In the lab, PbSnO3 (Fd-3m) shows a band gap of 2.8 eV (powder, UV-vis diffuse reflectance). LDA gives PbSnO3 (lead tin oxide) (#99) a calculated min. direct gap of 2.620 eV.

PET-OMat-S+D3(BJ) (machine-learned potential) predicts that TiSnS3Se (P3m1) has an enthalpy of formation of -0.88 eV per atom.

GGA-PBEsol gives WMo3N2 (C2/m) a D(E) averaged from about 0.4 eV below to about 0.4 eV above EF of 0.565 states/eV per atom.

LDA gives AlZn intermetallic (#123) a frequency of the lowest Γ-point optical mode (negative values denote imaginary frequencies) of 165.9 cm^-1.